Crystal, Symmetry, Case, Method, Remark, Result, lab value
monoclinic Mo2S3 (molybdenum sesquisulfide), P21/m, (001) in-plane biaxial strain of +1.5%, r2SCAN meta-GGA, -, calculated band-gap energy 0.00 eV, -
triclinic Zn2CuP2O8, P-1, -3.6% biaxial (100) strain at constant perpendicular cell length, PBEsol+DMFT, -, largest local d moment surviving at long times in the paramagnet 0.863 μB; maximum equal-time d-shell moment 0.938 μB, -
monoclinic Al4CdSbAs3Se, Pm, (100) in-plane biaxial strain of +0.75%, PET-OMat-S (machine-learned potential), -, E(ε) − E(0) 1.097 meV atom⁻¹; direction-averaged in-plane stress σip (positive for tension) 0.900 GPa, -
tetragonal CoTi8, I4/mmm, pressurized to 12 GPa, GFN1-xTB (tight binding), -, atomic volume 15.3 Å³ per atom, -
tetragonal Cd3AuCa, I4mm, -, r2SCAN meta-GGA, -, lowest zone-center optical phonon frequency (negative if imaginary) 60.11 cm-1, -
ZrMoCrN3, Imm2, -, PET-OMat-S (machine-learned potential), without LO-TO splitting, ω_max(Γ) 835 cm-1, -
rhombohedral RuFeCa3S8, R3m, -, GGA-PBEsol, -, atomic volume 20.7 Å³ per atom, -
LaYO3, R-3, at 6 GPa, SCAN+rVV10, -, atomic volume 15.1 Å³ per atom, -
tetragonal Ru4WV5, P4/mmm, -, GGA-PBEsol, -, average DOS within approximately ±0.2 eV of the Fermi level 1.201 states/eV per atom; polycrystalline shear modulus in the Voigt-Reuss-Hill approximation 107.5 GPa; isotropic Young's modulus in the Voigt–Reuss–Hill (VRH) scheme 285.0 GPa; elastic stiffness constant C11 415.1 GPa; elastic stiffness constant C12 201.5 GPa; elastic stiffness constant C13 201.6 GPa, -
rhombohedral Ga2Au2LaMg2, R-3m, with the lattice vectors of Mg2HfAu2Ga2, DFT-LDA, -, average DOS within approximately ±0.2 eV of the Fermi level 0.565 states/eV per atom, -
tetragonal IrTa, P4/nmm, -, r2SCAN meta-GGA, -, atomic volume 16.5 Å³ per atom, IrTa (Pmma): volume = 15.47 Å³/atom (diffraction)
tetragonal Ir2SrSiGe, I4mm, -, GGA-PBEsol, without LO-TO splitting, ω_max(Γ) 370 cm-1, -